Computed values

According to vdW-DF3-opt2, Pb2SiGeO6 in Fm-3m has a volume of 10.9 Å³ per atom.

At the r²SCAN level, Sr3Pb2Nb4O15 in P3m1 shows a volume of 13.4 Å³ per atom.

At the vdW-DF2 level, TaWS3Se in Pm shows a volume of 21.7 Å³ per atom.

According to r²SCAN, BaBi2S6 in C2/m has a volume of 30.2 Å³ per atom.

According to rev-vdW-DF2, Ge6SnTe8 in R-3 has a volume of 30.2 Å³ per atom.

According to PET-OMAD-S (machine-learned potential), NbRh in P2/m has a volume of 15.4 Å³ per atom. Experimentally, NbRh (P4/mmm) has a volume of 15.38 Å³/atom (diffraction).

According to GGA-PBEsol, CaY2O2 in I4/mmm has a volume of 25.4 Å³ per atom.

At the HSE level, RbSrCl3 in P4/mbm shows a volume of 34.5 Å³ per atom.

According to GGA-PBEsol, LaPdGaAl in R3m has a volume of 21.1 Å³ per atom.

At the PET-MAD-S 1.6 (machine-learned potential) level, alpha-nickel(II) sulfide shows a volume of 13.2 Å³ per atom. Experiment gives it a volume of 13.60 Å³/atom (diffraction).

At the HSE level, PdTl2F6 in Fm-3m shows a volume of 18.9 Å³ per atom.

According to r2SCAN+D3(BJ), ordered GaTe0.5Se0.5 in Pnma has a volume of 27.9 Å³ per atom.

According to r²SCAN, Sn2SiGeO8 in I-4m2 has a volume of 11.0 Å³ per atom.

According to r²SCAN, MgCu2GeS3Se in Cm has a volume of 20.0 Å³ per atom.

According to MACE-MPA-0 (machine-learned potential), ordered Sr0.8Ca0.2Te in I4/mmm has a volume of 36.9 Å³ per atom.

According to MACE-MPA-0 (machine-learned potential), TaNb2Co9 in R-3m has a volume of 12.2 Å³ per atom.

According to r²SCAN, Li2SiS3 in Cmc21 has a volume of 19.7 Å³ per atom.

At the GGA-PBEsol level, Y2OsNiSi3Ge in Pm shows a volume of 17.1 Å³ per atom.

At the MACE-MPA-0 (machine-learned potential) level, Ag4MnCoAl2S8 in C2 shows a volume of 21.4 Å³ per atom.

According to PET-OMat-S (machine-learned potential), PdNi2Si2 in P4/mbm has a volume of 12.2 Å³ per atom.

According to EAM (force field), Ni4PdAg3 in Fmmm has a volume of 14.2 Å³ per atom.

According to r2SCAN+D3(BJ), Bi3SbS2Te4 in Pm has a volume of 31.6 Å³ per atom.

According to r²SCAN, IrIn in C2/m has a volume of 18.2 Å³ per atom.

At the PET-OMAD-S+D3(BJ) (machine-learned potential) level, Ag3VS3Se in R3m shows a volume of 24.1 Å³ per atom.